Computed values

(100) AgKS<sub>4</sub>Sb<sub>2</sub> surface (C2, monoclinic), film thickness 13.6 Å; r2SCANh; calculated band gap: 2.28 eV
BiInSe<sub>2</sub>Te (R3m, rhombohedral), atomically thin sheet, 2 layers thick; HSE06 hybrid DFT (remark: doubtful); ionization potential: 5.71 eV
libethenite Cu<sub>2</sub>HO<sub>5</sub>P, Cl incorporated on the O sublattice (Cl<sub>O</sub>) (site 2 of 4), 1-in-20 replacement; r2SCAN meta-GGA (remark: doubtful: the moment doesn't fit the electron count, so bands are partly filled on this k-mesh); total magnetic moment per cell: 6.427 Bohr magnetons; maximum site-projected spin moment: 0.685 Bohr magnetons
alpha-titanium(II) oxide; DFT (PBEsol); mean atomic volume: 10.4 Å³ per atom [lab value: volume = 10.80 Å³/atom (diffraction)]
(010) BiGe<sub>2</sub>SbTe<sub>5</sub> surface (Cm, monoclinic), film thickness 6.2 Å; HSE06 hybrid DFT (remark: doubtful: differences from other cells or methods may come from unequal k-meshes, smearings or other settings); ionization potential: 4.89 eV
MgZnSe2 (P3m1), (11-20) surface, 4.1 Å film; DFT (PBEsol); mean NN distance: 2.405 angstrom; distance between the top and bottom atomic planes of the slab: 2.575 angstrom; shortest nearest-neighbor distance: 2.373 angstrom
rocksalt magnesium monoxide, neutral O self-interstitial (O<sub>i</sub>), supercell size: 54 atoms, chemical potential limit: Mg-rich; MACE-MPA-0 (machine-learned potential); E<sub>f</sub>: 7.83 eV
ordered AlP<sub>0.875</sub>Sb<sub>0.125</sub> (Cm, monoclinic); DFT (PBE); mass per unit volume: 2.631 g/cm³; mean NN distance: 2.398 angstrom; unit-cell parameter a: 26.82 angstrom; b-axis length: 3.947 angstrom; length of lattice vector c: 6.836 angstrom; lattice parameter β (conventional cell): 104.8 degrees